{"compound": "orthorhombic TaYN2O", "space_group": "Pmc2_1, #26", "method": "r2SCAN+rVV10", "electron effective mass [m_e]": 0.59}
{"compound": "tetragonal MoTi2Mg(1 1 0) slab", "space_group": "P4/mmm, #123", "system": "thickness t = 6.8 Å", "method": "DFT-PBEsol", "E_surf [J m-2]": 1.9}
{"compound": "Mn2FeAs", "space_group": "F-43m", "system": "(110) surface, 4.0 Å film", "method": "PET-OMat-S (machine-learned potential)", "E_surf [J m-2]": 1.4}
{"compound": "CuCoNiS4", "space_group": "Imma", "system": "neutral S vacancy (next to 2 Co, 1 Cu and 1 Ni), 28-atom cell", "method": "DFT-PBEsol", "mean density of states in a window of roughly ±0.4 eV centred on E_F [states/eV per atom]": 0.448}
{"compound": "tetragonal InIr2Ti(1 1 0) slab", "space_group": "P4/mmm, #123", "system": "thickness t = 8.4 Å", "method": "r2SCAN+rVV10", "E_surf [J m-2]": 2.3}
{"compound": "tetragonal SnGeO2", "space_group": "P4/nmm, #129", "method": "DFT (r2SCAN)", "calculated largest gap near E_F [eV]": 0.917, "calculated ε(lowest unoccupied) − ε(highest occupied) [eV]": 0.917}
{"compound": "cubic AlIrNbLi(1 1 0) slab", "space_group": "F-43m, #216", "system": "thickness t = 4.3 Å", "method": "DFT-PBEsol", "vacuum work function [eV]": 4.0}
{"compound": "Y6PSe3S2", "space_group": "C2/m", "method": "r2SCAN+rVV10", "heat of formation [eV atom⁻¹]": -2.2}
{"compound": "ZrTaC", "space_group": "C2/m", "method": "SG4", "mean density of states in a window of roughly ±0.2 eV centred on E_F [states/eV per atom]": 0.708}
{"compound": "monoclinic Al5Co4Si(0 1 0) slab", "space_group": "C2/m, #12", "system": "thickness t = 4.0 Å", "method": "DFT-PBEsol", "vacuum work function [eV]": 4.6}
{"compound": "monoclinic Pd3AsSe", "space_group": "C2/m, #12", "method": "DFT (LDA)", "mean density of states in a window of roughly ±0.2 eV centred on E_F [states/eV per atom]": 0.582}
{"compound": "monoclinic SnCd2Br6", "space_group": "C2/m, #12", "system": "neutral vacant Sn site, 36 atoms per supercell", "method": "rVV10", "calculated largest gap near E_F [eV]": 1.315, "calculated ε(lowest unoccupied) − ε(highest occupied) [eV]": 0.536}
{"compound": "hexagonal Pt2Si3", "space_group": "P6_3/mmc, #194", "system": "Co substitutional on Si (4-fold site), 1 of 18 replaced", "method": "DFT (r2SCAN)", "mean density of states in a window of roughly ±0.4 eV centred on E_F [states/eV per atom]": 0.332}
{"compound": "PtNi3Al4", "space_group": "I4/mmm", "system": "(100) surface, 4.1 Å film", "method": "DFT (r2SCAN)", "⟨d_NN⟩ [angstrom]": 2.460, "film thickness (nucleus to nucleus) [angstrom]": 2.174, "smallest interatomic separation [angstrom]": 2.414}
{"compound": "cubic MnSb2(0 0 1) slab", "space_group": "Pa-3, #205", "system": "thickness t = 6.5 Å", "method": "DFT-PBEsol", "calculated VBM–CBM gap [eV]": 0.0}
{"compound": "NiCuTe", "space_group": "P4/nmm", "method": "DFT-PBEsol", "mean density of states in a window of roughly ±0.2 eV centred on E_F [states/eV per atom]": 0.491, "modulus of rigidity (Hill average) [GPa]": 38.45, "Hill-averaged Young's modulus [GPa]": 103.7, "elastic tensor component C11 [GPa]": 170.5, "elastic tensor component C12 [GPa]": 65.88, "elastic tensor component C13 [GPa]": 93.29}
{"compound": "tetragonal Al2BaTe4(1 0 0) slab", "space_group": "P4/nbm, #125", "system": "thickness t = 8.4 Å", "method": "BLYP+D3", "ionization potential (IP) [eV]": 5.1}
{"compound": "Zr3Mn3Ge2Si", "space_group": "P-62m", "method": "MACE-MPA-0 (machine-learned potential)", "heat of formation [eV atom⁻¹]": -0.6}
{"compound": "monoclinic Sn2Ge2S3Se5", "space_group": "Pm, #6", "system": "ultrathin sheet, 3-layer-thick film", "method": "r2SCAN+rVV10", "remark": "doubtful", "ionization potential (IP) [eV]": 6.4}
{"compound": "HfVGa", "space_group": "P4/nmm", "system": "(100) surface, 9.2 Å film", "method": "DFT (r2SCAN)", "E_surf [J m-2]": 2.4}
{"compound": "Ag2Mn2TiSe6", "space_group": "P-31m", "method": "DFT-PBEsol", "heat of formation [eV atom⁻¹]": -0.5}
{"compound": "monoclinic GaFe8Hf3", "space_group": "Cm, #8", "system": "neutral vacant Fe site (site 2 of 4), 36 atoms per supercell", "method": "DFT (r2SCAN)", "mean density of states in a window of roughly ±0.4 eV centred on E_F [states/eV per atom]": 0.673, "electron spin polarization in an energy window around E_F [%]": -27.81, "M_tot per cell [μB]": 44.53, "maximum local spin moment [μB]": 2.525}
{"compound": "tetragonal AgTi2", "space_group": "I4/mmm, #139", "system": "Sb substitutional on Ti, 1 of 18 replaced", "method": "r2SCAN+SOC", "mean density of states in a window of roughly ±0.4 eV centred on E_F [states/eV per atom]": 0.768}
{"compound": "trigonal Pt2Ge", "space_group": "P31m, #157", "system": "Rh substitutional on Ge (site 1 of 2), 1 of 9 replaced", "method": "hybrid DFT (HSE06)", "ΔE_sub [eV]": 3.3}
{"compound": "rhombohedral AcNaPo2(11-20) slab", "space_group": "R-3m, #166", "system": "thickness t = 9.6 Å", "method": "HSE03", "remark": "doubtful: it includes the strain energy of another functional's geometry", "E_surf [J m-2]": 0.5}
{"compound": "inverse spinel Ga2CuO4", "space_group": "Imma, #74", "method": "PBEsol+SOC", "maximum local spin moment [μB]": 0.606, "largest absolute orbital contribution to an atom's magnetic moment [μB]": 0.109}
{"compound": "rhombohedral TiBaO3", "observed": "bulk modulus = 124 GPa (rhombohedral perovskite, 175 K, high-pressure neutron powder diffraction)", "method": "rigid-ion Morse (force field)", "remark": "doubtful", "B_0 [GPa]": 163}
{"compound": "orthorhombic Ga2CuPdBa", "space_group": "Cmme, #67", "method": "v2-sregTM", "mean density of states in a window of roughly ±0.4 eV centred on E_F [states/eV per atom]": 0.538}
{"compound": "CrTe2I", "space_group": "C2/m", "system": "sheet, 2 layers", "method": "r2SCAN+D3(BJ)", "electron effective mass [m_e]": 0.52}
{"compound": "tetragonal AuZr(1 0 0) slab", "space_group": "P4/nmm, #129", "system": "thickness t = 12.3 Å", "method": "DFT (r2SCAN)", "⟨d_NN⟩ [angstrom]": 2.816, "film thickness (nucleus to nucleus) [angstrom]": 10.52, "smallest interatomic separation [angstrom]": 2.763}
{"compound": "rhombohedral SnS2", "space_group": "R-3m, #166", "system": "Ag substitutional on Sn (site 1 of 2), 1 of 12 replaced", "method": "hybrid DFT (HSE06)", "remark": "doubtful", "M_tot per cell [μB]": 0.500, "maximum local spin moment [μB]": 0.098}
{"compound": "monoclinic Al5P3As2(0 1 0) slab", "space_group": "Cm, #8", "system": "thickness t = 7.8 Å", "method": "PBEsol+D3(BJ)", "electron affinity [eV]": 4.4}